First-principles data

crystal & symmetry & case & functional & remark & result & measured \\
\hline
SiGe & P-6m2 & uniaxial strain ∥ [11-20]: +0.8% & HSEsol & - & theoretical bandgap energy 0.56 eV & Si0.5Ge0.5 (alloy, amorphous): optical gap 1.43 eV (film, hydrogenated a-Si,Ge:H, about 50 at.% Ge, magnetron sputtered, Tauc plot) \\
Ba3ZrPbSnO9 & Amm2 & - & SevenNet-l3i5 (machine-learned potential) & - & Hill shear modulus 77.52 GPa; Young's modulus E in the Hill approximation 194.1 GPa & - \\
wurtzite AlN & - & under biaxial strain of -0.75% in the (0001) plane & MEAM (force field) & - & E(ε) − E(0) 1.324 meV/atom; mean in-plane stress (negative in compression) -2.758 GPa & - \\
K2MgCrF6 & I4/mmm & at 5 GPa & PBE0 & - & largest atomic spin magnetic moment 3.754 Bohr magnetons & - \\
Cd$_3$ZnSe$_4$ & P3m1 & uniaxial strain ∥ [11-20]: +3% & Stillinger-Weber (force field) & - & V/N 26.7 A^3/atom & - \\
CoPdNi$_2$ & R3m & - & DFT-r2SCAN & - & N(E) within ~0.2 eV of E$_F$ 1.102 states/eV per atom; average band velocity magnitude at E$_F$ 3.268 10⁵ m/s; spin polarisation near the Fermi level -73.70 %; largest atomic spin magnetic moment 1.990 Bohr magnetons & - \\
WTi$_2$ZrN$_4$ & P2/m & - & PET-OMat-S (machine-learned potential) & - & V/N 10.4 A^3/atom & - \\
zircon-type ZrSiO$_4$ & - & - & DFT-r2SCAN & - & V/N 10.9 A^3/atom & volume 10.88 Å³/atom (diffraction) \\
Al2AsSb & P3m1 & - & DFT-r2SCAN & without LO-TO splitting & highest-frequency Γ mode without LO–TO splitting 360 cm^-1 & - \\
Cu$_3$SSe$_2$ & P3m1 & - & DFT-r2SCAN & - & N(E) within ~0.4 eV of E$_F$ 0.344 states/eV per atom & - \\
Pb2ZrRuO6 & P4/mmm & - & DFT-PBEsol & doubtful & largest atomic spin magnetic moment 0.970 Bohr magnetons & - \\
zinc-blende GaAs & F-43m & - & GFN1-xTB (tight binding) & - & V/N 24.1 A^3/atom & volume 22.59 Å³/atom (diffraction) \\
Mg$_2$ZnO$_3$ & Immm & under biaxial strain of +1.5% in the (001) plane & DFT-PBEsol & - & effective mass of electrons 0.29 mₑ & - \\
GaAl$_7$As$_8$ & C2/m & - & WC & - & theoretical bandgap energy 0.00 eV & - \\
Tl2Ga2Se3Te & P3m1 & +1.2% uniaxial strain along [11-20] & PET-MAD-S 1.6+D3(BJ) (machine-learned potential) & - & V/N 28.7 A^3/atom & - \\
In$_6$PAs$_5$ & P3m1 & - & DFT-r2SCAN & without LO-TO splitting & highest-frequency Γ mode without LO–TO splitting 316 cm^-1 & - \\